Calculated properties

We ran DFT (PBEsol) on Li2BiNbO6 (space group R-3) and found that its calculated direct gap Eg,dir is 1.777 eV. When Li3Pt (space group Fm-3m) is calculated with DFT (PBEsol), the frequency of the lowest Γ-point optical mode (negative values denote imaginary frequencies) is 205.6 cm^-1. When Pd (space group I4/mmm) is calculated with TPSS, the near-Fermi-level density of states (DOS, window half-width ≈ 0.2 eV) is 1.491 states/eV per atom and the mean carrier speed at the Fermi energy is 4.215 10⁵ m/s. When Heusler MnNi2Ge (-3% uniaxial deformation along [001]) is calculated with optB88-vdW, the near-Fermi-level density of states (DOS, window half-width ≈ 0.2 eV) is 0.690 states/eV per atom, the mean carrier speed at the Fermi energy is 3.854 10⁵ m/s, the spin polarization near EF is -25.64 % and the maximum atom-resolved spin moment is 3.247 μ_B. We ran DFT (PBE) on ZrSi4GeN8 (space group I-4) (-1.6% biaxial strain in the (001) plane) and found that its volume per atom is 10.9 Å^3/atom. We ran DFT (PBE) on ordered CdS0.25Se0.375Te0.375 (space group Pmm2) and found that its ρ is 6.093 g/cm^3, its mean nearest-neighbor separation is 2.725 Å, its a is 3.947 Å, its b-axis length is 7.928 Å, its unit-cell parameter c is 13.79 Å and its average distance from the Cd site to its first coordination shell is 2.999 Å. We ran PET-OMAD-S (machine-learned potential) on ordered HgSe0.25Te0.75 (space group P3m1) and found that its ΔHf is -0.14 eV/atom. We ran PET-OMAD-S+D3(BJ) (machine-learned potential) on a sheet of As4Se4BrClI2 (+0.75% uniaxial strain along a shortest lattice vector) and found that its E(ε) − E(0) is 0.257 meV/atom and its σ2D (uniaxial, tensile positive) is 0.367 N/m. When ordered Ge0.25Si0.75O2 (space group C2/m) is calculated with PBE0, the calculated Eg is 6.33 eV. When Sr4As2O (space group I4/mmm) is calculated with PBE+D3(BJ), the volume per atom is 26.9 Å^3/atom. We ran DFT-LDA on Mo2STe3 (space group P3m1) (+2% biaxial strain in the (0001) plane, other dimensions held) and found that its calculated Eg is 0.00 eV. As measured, unstrained CuCl (F-43m) has a highest zone-centre phonon of 173 cm⁻¹ (single crystal, 80 K, Raman). We ran PET-OMat-S (machine-learned potential) on wurtzite CuCl (space group P63mc) (-3% biaxial strain parallel to (0001)) (remark: without LO-TO splitting) and found that its highest Γ-point phonon frequency is 270 cm^-1. We ran DFT (PBE) on Mg5In (space group P-62m) (-0.75% uniaxial strain along [0001]) (remark: doubtful) and found that its near-Fermi-level density of states (DOS, window half-width ≈ 0.2 eV) is 0.436 states/eV per atom. We ran DFT-LDA on Mn2PBr (space group P3m1) and found that its magnetization M is 0.06 μB/atom. We ran PET-OMAD-S (machine-learned potential) on ordered Ge0.75Si0.25 (space group P-6m2) (+2% strain along [0001], no Poisson relaxation) (remark: without LO-TO splitting) and found that its highest Γ-point phonon frequency is 425 cm^-1. We ran r2SCAN+D3(BJ)+SOC on YSc2In2N5 (space group Imm2) (+2% biaxial strain parallel to (001)) and found that its calculated direct gap Eg,dir is 1.528 eV. When Zn3InGaO6 (space group R3m) (at 10 gigapascals) is calculated with SevenNet-l3i5 (machine-learned potential), the volume per atom is 11.6 Å^3/atom. When ZnO (wurtzite, P63mc) is measured, the band gap is 3.37 eV (bulk). We ran LDA (VWN) on rocksalt ZnO (space group Fm-3m) and found that its calculated direct gap Eg,dir is 1.907 eV. When CdMn2O4 (space group Fddd) is calculated with WC (remark: doubtful: it includes the strain energy of another functional's geometry), the ΔHf is -1.69 eV/atom. We ran DFT-LDA on SrSn2Si2 (space group P-3m1) (remark: doubtful) and found that its near-Fermi-level density of states (DOS, window half-width ≈ 0.2 eV) is 0.265 states/eV per atom. We ran revTPSS on ordered Sn1.5Ge0.5C (space group P3m1) (remark: doubtful: it includes the strain energy of another functional's geometry) and found that its ΔHf is 0.65 eV/atom. We ran r2SCAN meta-GGA on Pb3ZrPtSe7 (space group I4mm) (remark: doubtful: it includes the strain energy of another functional's geometry) and found that its ΔHf is -0.53 eV/atom. We ran DFT (PBEsol) on HfSnGe2O8 (space group P2/m) and found that its volume per atom is 10.9 Å^3/atom. When ZnS (sphalerite, F-43m) is measured, the formation enthalpy is -204.1 kJ/mol. We ran DFT (PBEsol) on 18R-ZnS and found that its ΔHf is -0.82 eV/atom.